Relaxed structures from a DFT study of interstitial Fe in Te (P3121)

They can include metastable forms and reference structures, such as a clean host or a free molecule. Learned potentials proposed many of the starting structures, and made any amorphous part.

A periodic cell (FeTe117, charge +1, atomic moments summing to 2.9 μB), relaxed in r2SCAN+rVV10:
118
Lattice="11.1806 11.6192 5.9455 -11.1806 11.6192 -5.9455 -6.7084 11.6192 11.8911" pbc="T T T"
Te -10.042 11.633 -3.922
Te -5.066 8.749 -1.967
Te -7.389 12.692 -1.865
Te -9.555 16.539 -1.936
Te -5.055 16.553 -1.944
Te -5.055 6.699 0.017
Te -0.572 6.713 -0.008
Te -7.321 10.585 0.038
Te -2.819 10.591 0.003
Te -9.56 14.475 0.036
Te -5.061 14.474 0.026
Te -0.6 14.46 0.011
Te -11.747 18.334 -0.013
Te -7.297 18.35 0.004
Te -2.821 18.362 0.001
Te -0.588 22.212 -0.002
Te -1.087 3.88 2.001
Te 3.49 3.941 2.028
Te 1.217 7.739 1.968
Te -3.27 7.757 1.982
Te -5.52 11.625 1.995
Te -1.022 11.622 1.972
Te 3.454 11.622 1.973
Te -12.248 15.508 1.996
Te -7.755 15.511 2
Te -3.275 15.516 1.987
Te 1.192 15.504 1.979
Te 3.418 19.325 2.003
Te -14.44 19.371 1.98
Te -9.963 19.366 1.977
Te -5.511 19.389 1.982
Te -1.041 19.393 1.984
Te -3.278 23.258 1.971
Te -0.566 8.781 3.94
Te -2.81 12.656 3.947
Te -5.078 16.565 3.943
Te -2.833 20.446 3.941
Te -2.85 4.937 3.972
Te -5.056 8.787 3.963
Te 3.898 8.786 3.951
Te -7.313 12.659 3.967
Te 1.667 12.653 3.952
Te 6.129 12.665 3.952
Te -9.546 16.535 3.979
Te 3.87 16.529 3.967
Te -0.593 16.554 3.951
Te -11.751 20.404 3.951
Te -7.302 20.42 3.966
Te 1.642 20.404 3.968
Te -5.068 24.293 3.954
Te -0.644 24.29 3.985
Te -2.783 10.581 5.91
Te 1.686 10.565 5.922
Te 6.138 10.594 5.929
Te -5.087 14.484 5.906
Te -0.577 14.479 5.922
Te 3.885 14.454 5.941
Te 8.35 14.466 5.942
Te -11.77 18.349 5.943
Te 1.64 18.335 5.941
Te -7.309 18.353 5.945
Te -2.853 18.356 5.919
Te -9.543 22.236 5.944
Te -5.069 22.229 5.94
Te -7.29 26.095 5.942
Te -9.542 14.465 5.954
Te -14.039 22.215 5.993
Te -0.605 22.218 5.952
Te -2.853 26.103 5.957
Fe -13.797 24.786 6.125
Te -0.928 11.595 7.83
Te -3.296 15.6 7.843
Te -5.569 11.594 7.875
Te 3.475 11.594 7.901
Te -7.752 15.505 7.924
Te 1.2 15.531 7.889
Te 5.66 15.504 7.917
Te -9.989 19.38 7.926
Te -5.522 19.394 7.925
Te -1.062 19.376 7.911
Te 3.425 19.374 7.918
Te -7.756 23.254 7.928
Te -3.284 23.261 7.926
Te 1.172 23.254 7.936
Te -5.52 27.123 7.927
Te -12.32 23.319 7.998
Te -9.923 27.176 8.004
Te -2.878 12.781 9.578
Te -0.592 16.666 9.812
Te 1.69 12.644 9.872
Te -7.276 12.658 9.904
Te -9.529 16.534 9.902
Te 3.884 16.543 9.908
Te -5.037 16.6 9.856
Te -7.302 20.414 9.913
Te -2.832 20.441 9.904
Te 1.626 20.41 9.889
Te -9.517 24.284 9.93
Te -5.066 24.29 9.909
Te -0.607 24.295 9.918
Te -7.322 28.147 9.913
Te -2.845 28.166 9.923
Te -5.042 32.024 9.914
Te -0.384 14.562 11.778
Te -4.954 14.489 11.903
Te 6.139 18.337 11.889
Te -2.797 18.368 11.873
Te 1.659 18.358 11.882
Te -5.043 22.215 11.882
Te -0.587 22.218 11.888
Te 3.838 22.173 11.863
Te -2.828 26.093 11.897
Te -5.07 29.952 11.895
Te -1.017 19.381 13.865
Te 3.44 19.375 13.863
Te 1.201 23.247 13.864
Te -1.044 27.124 13.875
Te 1.66 20.423 15.848

A periodic cell (FeTe117, charge +2, atomic moments summing to 3.6 μB), relaxed in r2SCAN+rVV10:
118
Lattice="11.1806 11.6192 5.9455 -11.1806 11.6192 -5.9455 -6.7084 11.6192 11.8911" pbc="T T T"
Te -10 11.608 -3.947
Te -5.017 8.781 -1.969
Te -7.295 12.632 -1.99
Te -9.555 16.535 -2.003
Te -5.086 16.543 -1.983
Te -11.9 18.313 -0.117
Te -5.066 6.706 0.002
Te -0.595 6.708 0.005
Te -7.287 10.558 -0.007
Te -2.826 10.575 0.002
Te -9.527 14.445 -0.024
Te -5.072 14.45 -0.006
Te -0.605 14.444 0
Te -7.321 18.343 0.006
Te -2.834 18.305 0.023
Te -0.604 22.181 0.022
Te -12.196 15.41 1.892
Te -7.611 15.382 1.877
Te -14.549 19.369 1.947
Te -1.039 3.861 1.951
Te 3.428 3.87 1.982
Te -3.284 7.746 1.974
Te 1.188 7.75 1.972
Te -5.495 11.587 1.977
Te -1.043 11.618 1.98
Te 3.44 11.648 1.968
Te -3.265 15.477 1.986
Te 1.178 15.471 1.985
Te -10.171 19.253 1.974
Te -1.055 19.34 1.996
Te -5.532 19.363 1.981
Te 3.36 19.389 2.021
Te -3.28 23.216 1.985
Fe -11.457 17.503 3.558
Te -2.877 4.904 3.898
Te -5.089 8.787 3.944
Te -0.63 8.808 3.92
Te 1.63 12.694 3.944
Te 3.861 8.798 3.97
Te -7.277 12.588 3.974
Te -2.838 12.654 3.959
Te 6.098 12.658 3.982
Te -5.05 16.503 3.964
Te -0.612 16.518 3.969
Te 3.845 16.554 3.966
Te -7.32 20.398 3.964
Te -2.837 20.396 3.968
Te 1.584 20.414 3.993
Te -5.083 24.273 3.957
Te -0.616 24.279 3.964
Te -9.23 16.324 4.098
Te -11.914 20.427 4.054
Te -2.946 26.043 5.807
Te -2.864 10.576 5.938
Te 1.633 10.633 5.925
Te 3.857 14.459 5.936
Te -7.366 26.063 5.92
Te 6.098 10.584 5.964
Te -5.059 14.433 5.958
Te -0.613 14.441 5.951
Te 8.336 14.43 5.955
Te -2.822 18.331 5.959
Te 1.622 18.316 5.961
Te -7.228 18.373 5.986
Te -14.019 22.228 5.953
Te -9.512 22.227 5.96
Te -5.056 22.202 5.967
Te -0.605 22.21 5.962
Te -9.507 14.241 6.099
Te -11.776 18.417 6.109
Te -5.521 11.602 7.943
Te -1.084 11.59 7.927
Te 3.403 11.621 7.924
Te -3.278 15.479 7.934
Te 1.171 15.479 7.928
Te 5.631 15.488 7.914
Te -5.449 19.398 7.948
Te -1.027 19.359 7.939
Te 3.423 19.352 7.924
Te -12.202 23.229 7.923
Te 1.212 23.212 7.929
Te -7.732 23.252 7.932
Te -3.277 23.251 7.924
Te -10.013 27.107 7.936
Te -5.588 27.087 7.889
Te -7.732 15.432 7.987
Te -9.819 19.408 8.029
Te -7.307 12.642 9.93
Te -2.85 12.673 9.9
Te 1.617 12.674 9.906
Te -9.535 16.51 9.934
Te -5.069 16.535 9.91
Te -0.608 16.533 9.913
Te 3.834 16.536 9.891
Te -7.291 20.424 9.924
Te -2.806 20.412 9.926
Te 1.642 20.388 9.91
Te -0.567 24.245 9.922
Te -9.543 24.271 9.904
Te -5.069 24.294 9.901
Te -7.321 28.133 9.903
Te -2.798 28.131 9.86
Te -5.107 32.035 9.911
Te -5.072 14.459 11.899
Te -0.613 14.46 11.897
Te -2.823 18.333 11.906
Te 1.627 18.318 11.902
Te 6.056 18.317 11.861
Te -5.058 22.23 11.886
Te -0.59 22.177 11.899
Te 3.884 22.153 11.912
Te -2.782 26.07 11.926
Te -5.062 29.948 11.888
Te 3.416 19.338 13.884
Te -1.045 19.362 13.893
Te 1.195 23.21 13.906
Te -1.034 27.126 13.902
Te 1.641 20.373 15.875

A periodic cell (FeTe54, atomic moments summing to 2.1 μB), relaxed in r2SCAN+rVV10:
55
Lattice="-13.4167 0 0 -6.7084 -11.6192 0 -6.7084 3.8731 11.8911" pbc="T T T"
Te -5.096 -8.787 0.001
Te -11.726 -4.916 0.003
Te -2.915 -4.918 0
Te -14.058 -8.9 0.054
Te -5.493 -3.814 1.903
Te -3.246 0.023 1.933
Te -7.762 0.058 1.935
Te -16.715 -7.678 1.95
Te -12.239 -7.727 1.956
Te -7.765 -7.722 1.965
Te -14.446 -3.863 1.954
Te -9.962 -3.862 1.977
Te -12.204 0.012 1.957
Te -7.27 -2.631 3.76
Te -18.457 -6.666 3.917
Te -9.544 -6.696 3.898
Te -13.992 -6.647 3.903
Te -11.76 -2.861 3.917
Te -16.196 -2.828 3.916
Te -13.971 1.043 3.903
Te -9.496 1.076 3.874
Te -5.004 1.083 3.873
Te -18.47 -8.79 5.914
Te -13.994 -8.767 5.886
Te -9.54 -8.796 5.912
Te -11.823 -4.98 5.905
Te -16.218 -4.903 5.934
Te -7.31 -4.663 5.856
Te -14.001 -1.065 5.916
Te -5.034 -1.01 5.879
Te -9.54 -1.194 5.956
Fe -7.92 -2.744 7.515
Te -21.178 -7.702 7.871
Te -16.691 -7.735 7.899
Te -12.222 -7.737 7.895
Te -14.414 -3.85 7.91
Te -7.764 -0.058 7.899
Te -16.662 0.027 7.881
Te -12.21 -0.005 7.902
Te -10.078 -3.995 8.047
Te -18.961 -3.778 7.986
Te -18.42 1.052 9.841
Te -13.993 1.069 9.831
Te -22.931 -6.738 9.865
Te -18.448 -6.715 9.855
Te -13.978 -6.697 9.859
Te -16.173 -2.814 9.861
Te -11.861 -2.772 9.932
Te -9.554 1.038 9.877
Te -20.719 -2.717 10.036
Te -14.02 -1.031 11.837
Te -16.236 -4.927 11.866
Te -20.7 2.81 11.866
Te -16.261 2.768 11.859
Te -11.763 2.813 11.851

A periodic cell (FeTe117, atomic moments summing to 2.1 μB), relaxed in r2SCAN+rVV10:
118
Lattice="11.1806 11.6192 5.9455 -11.1806 11.6192 -5.9455 -6.7084 11.6192 11.8911" pbc="T T T"
Te -9.999 11.61 -3.955
Te -7.328 12.665 -1.975
Te -9.552 16.523 -1.979
Te -5.075 16.528 -1.995
Te -5.179 8.818 -1.891
Te -5.113 6.72 0.046
Te -7.336 10.607 0.024
Te -9.556 14.452 0.009
Te -5.093 14.467 0.007
Te -0.628 14.452 0.006
Te -11.796 18.315 0.004
Te -7.318 18.331 -0.029
Te -2.823 18.329 -0.001
Te -0.599 22.207 0.002
Te -0.639 6.623 0.075
Te -2.926 10.621 0.065
Te -5.511 19.382 1.913
Te -1.055 3.833 2.01
Te 3.42 3.857 1.987
Te -3.307 7.734 2.009
Te 1.159 7.715 1.998
Te -5.543 11.635 2.002
Te -1.087 11.632 2.009
Te 3.458 11.662 2.012
Te -12.226 15.48 1.987
Te -7.78 15.489 1.99
Te -3.293 15.49 1.98
Te 1.156 15.489 1.988
Te -14.468 19.363 1.983
Te -10 19.361 1.961
Te -1.042 19.361 1.98
Te 3.407 19.363 1.987
Te -3.281 23.204 1.983
Te -7.291 20.527 3.808
Te 3.863 8.793 3.946
Te -11.785 20.388 3.945
Te -5.056 24.282 3.946
Te -2.85 4.892 3.977
Te -5.092 8.797 3.982
Te -0.62 8.773 3.971
Te -7.343 12.676 3.992
Te -2.868 12.666 3.996
Te 1.621 12.692 3.959
Te 6.117 12.686 3.974
Te -9.592 16.521 3.951
Te -5.06 16.546 3.96
Te -0.626 16.55 3.97
Te 3.851 16.557 3.955
Te -2.834 20.39 3.969
Te 1.62 20.401 3.973
Te -0.615 24.269 3.97
Te 1.622 10.605 5.929
Te 6.113 10.588 5.938
Te 3.859 14.48 5.94
Te -11.852 18.301 5.911
Te -7.328 18.529 5.859
Te -5.046 22.219 5.93
Te -7.309 26.086 5.92
Te -7.323 10.601 5.967
Te -2.842 10.587 5.97
Te 8.345 14.404 5.981
Te -9.555 14.479 5.959
Te -5.093 14.488 5.96
Te -0.623 14.466 5.955
Te -2.809 18.33 5.964
Te 1.62 18.317 5.965
Te -9.554 22.076 5.968
Te -14.021 22.192 5.953
Te -0.607 22.189 5.962
Te -2.843 26.061 5.961
Fe -7.94 20.462 7.567
Te -5.532 11.63 7.94
Te -1.043 11.626 7.94
Te 3.404 11.675 7.893
Te -7.774 15.52 7.934
Te 1.164 15.507 7.927
Te 5.648 15.493 7.924
Te -1.021 19.355 7.942
Te -12.242 23.204 7.944
Te -7.799 23.157 7.934
Te -3.272 23.231 7.93
Te 1.169 23.229 7.945
Te -9.996 27.085 7.929
Te -5.533 27.097 7.921
Te -3.312 15.497 7.952
Te -5.578 19.401 8.017
Te 3.408 19.353 7.95
Te -10.089 19.212 8.059
Te -7.317 12.67 9.918
Te -2.84 12.653 9.916
Te 1.643 12.673 9.864
Te -5.104 16.523 9.943
Te -0.615 16.528 9.921
Te 3.858 16.547 9.9
Te -2.799 20.403 9.925
Te 1.622 20.406 9.932
Te -5.069 24.276 9.909
Te -0.623 24.274 9.923
Te -7.319 28.141 9.904
Te -2.842 28.152 9.905
Te -5.082 32.024 9.906
Te -9.556 16.495 9.952
Te -9.615 24.27 9.953
Te -7.334 20.503 10.109
Te -5.079 14.432 11.913
Te -0.598 14.436 11.896
Te -2.825 18.329 11.903
Te 1.633 18.325 11.906
Te 6.101 18.333 11.898
Te -0.606 22.202 11.913
Te -5.028 22.25 11.936
Te -2.838 26.087 11.897
Te -5.08 29.95 11.894
Te -1.043 19.361 13.881
Te 3.423 19.355 13.878
Te 1.186 23.247 13.885
Te -1.06 27.125 13.877
Te 1.639 20.41 15.854

A periodic cell (FeTe54, atomic moments summing to 2.1 μB), relaxed in r2SCAN+rVV10 with forces of up to 0.13 eV/Å left:
55
Lattice="-13.4167 0 0 -6.7084 -11.6192 0 -6.7084 3.8731 11.8911" pbc="T T T"
Te -13.973 -8.75 0
Te -16.698 -7.592 1.922
Te -9.883 -3.885 1.904
Te -14.462 -3.797 1.939
Te -5.442 -3.831 1.876
Te -12.256 0.112 1.919
Te -12.19 -7.703 1.978
Te -7.744 -7.694 1.969
Te -7.902 -0.038 1.985
Te -3.269 0.036 1.963
Te -13.941 -6.661 3.923
Te -9.496 -6.667 3.94
Te -18.456 -6.583 3.884
Te -16.215 -2.776 3.896
Te -11.552 -2.712 3.877
Fe -9.343 -1.342 3.929
Te -5.031 1.039 3.928
Te -13.995 1.13 3.905
Te -9.604 1.198 3.902
Te -7.239 -2.849 4.029
Te -22.958 -8.819 5.942
Te -13.989 -8.78 5.934
Te -18.467 -8.721 5.915
Te -16.231 -4.893 5.914
Te -18.461 -1.058 5.949
Te -13.984 -1.006 5.899
Te -20.732 -4.998 6.041
Te -11.707 -4.926 5.965
Te -9.572 -1.148 6.345
Te -21.191 -7.744 7.942
Te -16.667 -7.697 7.902
Te -12.195 -7.719 7.911
Te -18.907 -3.851 7.933
Te -14.442 -3.829 7.883
Te -16.618 0.025 7.905
Te -12.26 0.08 7.935
Te -9.969 -3.992 7.998
Te -7.594 0.121 8.014
Te -13.967 -6.648 9.847
Te -22.954 -6.692 9.887
Te -18.416 -6.684 9.868
Te -20.67 -2.788 9.88
Te -16.192 -2.801 9.852
Te -11.745 -2.784 9.869
Te -18.374 1.066 9.857
Te -13.999 1.122 9.884
Te -9.492 1.115 9.876
Te -16.342 2.739 11.848
Te -16.226 -4.915 11.873
Te -11.771 -4.889 11.88
Te -18.414 -1.069 11.857
Te -13.947 -1.041 11.869
Te -9.513 -1.03 11.853
Te -11.774 2.822 11.875
Te -7.331 2.858 11.851

A periodic cell (FeTe54, atomic moments summing to 2.1 μB), relaxed in r2SCAN+rVV10 with forces of up to 0.10 eV/Å left:
55
Lattice="-13.4167 0 0 -6.7084 -11.6192 0 -6.7084 3.8731 11.8911" pbc="T T T"
Te -18.493 -8.925 0.033
Te -9.553 -8.787 0.005
Te -16.269 -4.959 0.018
Te -7.362 -4.892 0.031
Te -13.986 -1.128 0.018
Te -5.119 -1.073 0.014
Te -7.732 0.078 1.945
Te -16.697 -7.697 1.959
Te -12.217 -7.712 1.971
Te -7.745 -7.722 1.991
Te -14.488 -3.901 2.011
Te -9.99 -3.888 1.95
Te -5.557 -3.79 1.982
Te -12.087 -0.101 1.992
Te -3.319 0.02 1.99
Te -18.474 -6.665 3.839
Te -9.475 1.181 3.849
Te -13.989 -6.715 3.938
Te -9.514 -6.689 3.923
Te -16.33 -2.934 3.914
Te -11.8 -2.888 3.89
Te -7.326 -2.796 3.928
Te -5.056 1.066 3.934
Te -13.825 0.868 3.997
Te -22.943 -8.803 5.932
Te -16.346 -5.042 5.916
Te -11.82 -4.989 5.942
Te -7.326 -4.924 5.924
Te -14.086 -1.267 5.936
Te -5.106 -1.043 5.946
Te -9.753 -0.915 5.873
Te -14.029 -8.825 5.966
Fe -12.05 0.233 6.026
Te -18.486 -8.804 6.065
Te -21.182 -7.72 7.928
Te -12.195 -7.745 7.93
Te -18.955 -3.853 7.909
Te -14.516 -3.941 7.927
Te -10.05 -3.866 7.909
Te -16.715 0.021 7.921
Te -16.641 -7.721 8.029
Te -7.773 0.061 7.955
Te -12.014 -0.038 8.446
Te -22.953 -6.656 9.865
Te -18.467 -6.684 9.904
Te -13.941 -6.744 9.912
Te -11.78 -2.953 9.94
Te -20.706 -2.813 9.854
Te -16.245 -2.843 9.874
Te -18.449 1.074 9.868
Te -14.097 1.123 9.973
Te -9.339 1.14 9.99
Te -20.72 -4.917 11.871
Te -18.506 -1.066 11.87
Te -16.267 2.847 11.868

A periodic cell (FeTe117, atomic moments summing to 2.1 μB), relaxed in r2SCAN+rVV10:
118
Lattice="11.1806 11.6192 5.9455 -11.1806 11.6192 -5.9455 -6.7084 11.6192 11.8911" pbc="T T T"
Te -9.969 11.609 -3.949
Te -9.557 16.536 -1.978
Te -5.054 8.687 -1.903
Te -5.039 16.511 -1.933
Te -7.423 12.71 -1.845
Te -0.584 6.7 0.002
Te -0.544 14.441 0.049
Te -9.61 14.478 0.029
Te -11.793 18.312 -0.003
Te -7.298 18.312 -0.003
Te -2.834 18.317 0.032
Te -0.575 22.193 0.017
Te -5.045 6.6 0.054
Te -7.335 10.579 0.07
Te -2.771 10.575 0.054
Te -5.056 14.448 0.055
Te -1.021 3.861 1.983
Te 3.447 3.85 2.01
Te -3.254 7.711 1.996
Te 1.218 7.721 1.971
Te -5.528 11.602 2.018
Te -0.997 11.612 2.027
Te 3.458 11.592 1.978
Te -12.242 15.478 1.997
Te -7.782 15.476 2.003
Te -3.259 15.48 2.025
Te 1.247 15.504 2.039
Te -14.486 19.319 1.982
Te -9.987 19.308 1.968
Te -5.511 19.338 1.987
Te 3.417 19.341 1.999
Te -1.042 19.358 2.002
Te -3.261 23.225 1.988
Te 3.907 8.751 3.943
Te -11.793 20.332 3.939
Te -2.825 4.889 3.961
Te -5.047 8.752 3.971
Te -0.567 8.768 3.954
Te -7.318 12.644 3.987
Te -2.814 12.633 3.986
Te 6.134 12.634 3.965
Te 1.68 12.654 3.952
Te -9.562 16.52 3.98
Te -5.065 16.5 3.996
Te -0.571 16.543 3.982
Te 3.923 16.511 3.996
Te -7.304 20.361 3.955
Te -2.834 20.407 3.968
Te 1.639 20.414 3.97
Te -5.065 24.261 3.968
Te -0.599 24.279 3.963
Te -2.797 10.537 5.949
Te 1.685 10.556 5.912
Te 6.146 10.558 5.948
Te -0.567 14.446 5.938
Te -14.059 22.036 5.93
Te -9.687 22.323 5.905
Te -7.304 10.554 5.951
Te -9.539 14.443 5.964
Te -5.039 14.435 5.98
Te 3.908 14.418 5.965
Te 8.377 14.439 5.953
Te -11.787 18.294 5.966
Te -7.317 18.314 5.962
Te -2.825 18.339 5.951
Te 1.66 18.33 5.951
Te -5.079 22.19 5.957
Te -0.603 22.193 5.964
Fe -12.005 23.515 5.995
Te -7.297 26.061 5.974
Te -2.844 26.055 5.956
Te -0.937 11.528 7.864
Te -5.524 11.57 7.937
Te 3.478 11.614 7.882
Te -7.738 15.473 7.934
Te -3.232 15.484 7.942
Te 1.206 15.529 7.905
Te -5.524 19.346 7.934
Te 3.447 19.337 7.938
Te -10.012 19.362 7.941
Te -1.043 19.431 7.905
Te -3.28 23.227 7.93
Te 1.181 23.232 7.948
Te -7.752 23.262 7.949
Te -5.499 27.093 7.949
Te 5.682 15.436 7.966
Te -9.926 27.091 8.018
Te -12.062 23.209 8.406
Te 1.685 12.742 9.799
Te -0.596 16.611 9.78
Te -2.681 12.515 9.928
Te -7.287 12.639 9.914
Te -9.522 16.513 9.916
Te -5.038 16.497 9.912
Te 3.879 16.506 9.919
Te -7.3 20.4 9.909
Te -2.831 20.412 9.903
Te 1.655 20.392 9.91
Te -5.047 24.273 9.914
Te -0.614 24.27 9.921
Te -7.276 28.134 9.945
Te -2.844 28.132 9.929
Te -5.148 31.926 9.88
Te -9.376 24.341 10.011
Te -5.019 14.433 11.906
Te -2.805 18.301 11.874
Te 1.629 18.289 11.875
Te 6.105 18.284 11.884
Te -5.05 22.191 11.896
Te -0.584 22.179 11.898
Te -2.829 26.061 11.916
Te -5.09 29.9 11.908
Te -0.583 14.485 11.99
Te -1.014 19.319 13.853
Te 3.419 19.308 13.874
Te 1.202 23.203 13.881
Te -1.024 27.088 13.891
Te 1.643 20.371 15.862

A periodic cell (FeTe54, charge -1, atomic moments summing to 1.5 μB), relaxed in r2SCAN+rVV10:
55
Lattice="-13.4167 0 0 -6.7084 -11.6192 0 -6.7084 3.8731 11.8911" pbc="T T T"
Te -13.999 -8.818 0.024
Te -7.46 -5.083 0.007
Te -11.757 -4.931 0.043
Te -5.109 -1.174 0.001
Te -9.498 -1.057 0.044
Te -7.833 -7.703 1.938
Te -5.639 -3.969 1.919
Te -14.386 -3.849 1.883
Te -12.216 0.027 1.934
Te -3.297 0.237 1.862
Te -16.716 -7.742 1.974
Te -12.209 -7.672 1.978
Te -9.964 -3.849 2.015
Te -7.703 0.02 2.019
Te -16.424 -2.628 3.422
Te -13.992 1.124 3.81
Te -18.501 -6.77 3.926
Te -13.992 -6.664 3.92
Te -9.554 -6.702 3.93
Te -11.751 -2.784 3.932
Te -9.498 1.033 3.943
Te -4.998 1.043 3.92
Te -7.244 -2.908 3.972
Fe -16.06 -2.571 5.819
Te -14.011 -1.021 5.828
Te -23.01 -8.882 5.945
Te -14.002 -8.821 5.946
Te -16.386 -5.098 5.916
Te -11.785 -4.927 5.942
Te -18.543 -8.952 5.967
Te -20.771 -5.059 5.988
Te -9.522 -1.086 5.97
Te -18.217 -1.208 6.126
Te -16.749 -7.853 7.938
Te -21.193 -7.751 7.916
Te -12.232 -7.704 7.903
Te -10.011 -3.851 7.932
Te -14.7 -3.743 7.871
Te -7.702 0 7.935
Te -18.945 -4.008 7.981
Te -12.158 0.045 8.039
Te -16.587 0.168 8.07
Te -18.497 -6.75 9.853
Te -22.918 -6.701 9.885
Te -13.994 -6.702 9.851
Te -20.694 -2.864 9.888
Te -16.386 -2.754 9.873
Te -11.744 -2.791 9.895
Te -18.423 1.13 9.943
Te -13.908 1.073 9.928
Te -9.457 1.054 9.877
Te -16.367 -5.009 11.883
Te -25.197 -4.94 11.876
Te -22.893 -1.088 11.852
Te -7.327 2.775 11.853

A periodic cell (FeTe54, charge -1, atomic moments summing to 1.5 μB), relaxed in r2SCAN+rVV10 with forces of up to 0.15 eV/Å left:
55
Lattice="-13.4167 0 0 -6.7084 -11.6192 0 -6.7084 3.8731 11.8911" pbc="T T T"
Te -5.089 -1.197 0.006
Te -9.663 -8.874 0.085
Te -13.868 -8.769 0.064
Te -11.79 -4.754 0.093
Te -5.482 -3.931 1.947
Te -16.65 -7.73 1.976
Te -7.767 -7.704 1.987
Te -14.445 -3.868 1.977
Te -3.288 -0.141 1.986
Te -12.225 0.017 1.963
Te -7.743 -0.046 1.962
Te -12.005 -7.79 2.136
Te -9.872 -3.78 2.05
Te -18.428 -6.704 3.902
Te -13.971 -6.651 3.947
Te -7.206 -2.865 3.909
Te -16.23 -2.817 3.905
Te -11.708 -2.798 3.943
Te -13.975 1.019 3.92
Te -9.482 1.029 3.91
Te -5.015 0.963 3.927
Te -9.444 -6.647 3.98
Te -18.476 -8.849 5.927
Te -14.003 -8.771 5.933
Te -20.65 -4.993 5.894
Te -16.223 -4.968 5.945
Te -11.785 -4.951 5.948
Te -18.472 -1.123 5.931
Te -14.039 -1.133 5.926
Te -9.531 -1.079 5.938
Te -22.949 -8.828 5.973
Te -18.751 -3.929 7.793
Te -16.702 -7.777 7.898
Te -21.155 -7.725 7.944
Te -12.222 -7.636 7.896
Te -14.529 -3.854 7.93
Te -9.979 -3.863 7.909
Te -12.252 -0.02 7.9
Te -16.693 0.108 7.871
Te -7.728 0.061 7.884
Te -14.014 -6.617 9.834
Te -20.488 -2.891 9.778
Te -16.429 -2.622 9.839
Te -9.498 1.03 9.845
Te -18.455 1.222 9.751
Te -18.445 -6.78 9.86
Te -22.924 -6.699 9.875
Te -11.732 -2.828 9.863
Te -14.002 1.006 9.861
Fe -18.453 -3.346 11.458
Te -25.166 -4.926 11.878
Te -22.906 -1.084 11.86
Te -14.092 -1.148 11.871
Te -16.259 2.788 11.878
Te -7.289 2.843 11.851

A periodic cell (FeTe54, charge +2, net moment 4 μB), relaxed in HSE06:
55
Lattice="-13.4167 0 0 -6.7084 -11.6192 0 -6.7084 3.8731 11.8911" pbc="T T T"
Te -9.57 -8.769 0.03
Te -5.063 -8.694 0.041
Te -11.767 -4.862 0.019
Te -7.283 -4.945 0.02
Te -5.049 -1.06 0.019
Te -0.621 -1.041 0.007
Fe -16.015 -9.84 0.475
Te -7.865 -7.745 2.019
Te -10.039 -3.861 2.012
Te -5.524 -3.905 1.991
Te -14.492 -3.829 2
Te -12.324 -0.024 2.009
Te -7.833 -0.011 2.006
Te -3.322 0.007 1.994
Te -16.747 -7.599 2.074
Te -12.204 -7.623 2.084
Te -5.037 1.021 3.948
Te -14.031 -6.678 3.961
Te -9.555 -6.743 3.987
Te -11.755 -2.855 3.968
Te -7.233 -2.936 3.955
Te -16.228 -2.845 3.953
Te -9.544 0.927 4.013
Te -14.014 0.991 3.966
Te -18.552 -6.721 4.065
Te -14.066 -8.787 5.931
Te -22.924 -8.813 5.974
Te -18.515 -8.82 5.993
Te -20.665 -4.937 5.971
Te -16.25 -4.893 5.98
Te -11.804 -4.923 5.967
Te -14.034 -1.077 5.958
Te -9.539 -1.102 5.971
Te -18.47 -1.013 5.956
Te -21.091 -7.815 7.892
Te -16.721 -7.771 7.934
Te -12.356 -7.754 7.903
Te -10.051 -3.895 7.924
Te -18.934 -3.811 7.93
Te -12.262 -0.051 7.928
Te -16.725 0.018 7.935
Te -7.769 0.023 7.92
Te -14.528 -3.853 7.957
Te -22.978 -6.894 9.78
Te -20.685 -2.667 9.785
Te -18.424 -6.786 9.885
Te -14.005 -6.721 9.899
Te -16.243 -2.84 9.907
Te -11.716 -2.801 9.855
Te -18.462 1.034 9.884
Te -13.943 0.951 9.899
Te -9.499 1.046 9.873
Te -20.45 -4.704 11.797
Te -9.498 -0.968 11.879
Te -16.335 2.704 11.867

A periodic cell (FeTe54, charge +1, net moment 3 μB), relaxed in HSE06:
55
Lattice="-13.4167 0 0 -6.7084 -11.6192 0 -6.7084 3.8731 11.8911" pbc="T T T"
Te -9.554 -8.793 0.024
Te -18.395 -8.729 0.029
Te -16.222 -4.875 0.01
Te -11.773 -4.894 0.021
Te -7.285 -4.919 0.024
Te -14.017 -1.051 0.029
Te -9.551 -1.077 0.098
Te -5.07 -1.017 0.053
Fe -16.039 -10.122 0.225
Te -7.829 -7.765 1.998
Te -14.501 -3.853 2.004
Te -10.044 -3.929 2.017
Te -5.543 -3.884 1.994
Te -12.301 -0.024 2.028
Te -3.301 0.008 2.015
Te -16.695 -7.667 2.057
Te -12.227 -7.672 2.063
Te -7.85 0.026 2.102
Te -11.764 -2.872 3.939
Te -18.476 -6.756 4.002
Te -9.526 -6.758 3.961
Te -14 -6.701 3.983
Te -16.221 -2.865 3.963
Te -7.257 -2.904 3.955
Te -14.011 0.997 3.978
Te -9.598 1.018 4.036
Te -5 1.031 3.978
Te -14.063 -8.804 5.949
Te -11.794 -4.905 5.945
Te -22.927 -8.805 5.97
Te -18.489 -8.82 5.989
Te -20.687 -4.927 5.969
Te -16.245 -4.91 5.981
Te -14.024 -1.057 5.974
Te -9.584 -1.065 5.987
Te -18.454 -1.016 5.973
Te -21.148 -7.751 7.895
Te -16.72 -7.775 7.942
Te -12.337 -7.777 7.911
Te -18.954 -3.826 7.924
Te -10.052 -3.772 7.863
Te -12.288 0.005 7.948
Te -7.818 0.013 7.94
Te -14.521 -3.874 7.957
Te -16.735 0.009 7.963
Te -23.042 -6.615 9.575
Te -11.721 -2.789 9.848
Te -20.695 -2.717 9.809
Te -18.42 -6.769 9.899
Te -13.983 -6.752 9.914
Te -16.231 -2.865 9.909
Te -18.459 1.027 9.908
Te -13.978 1.005 9.921
Te -9.527 1.043 9.91
Te -20.498 -4.768 11.813
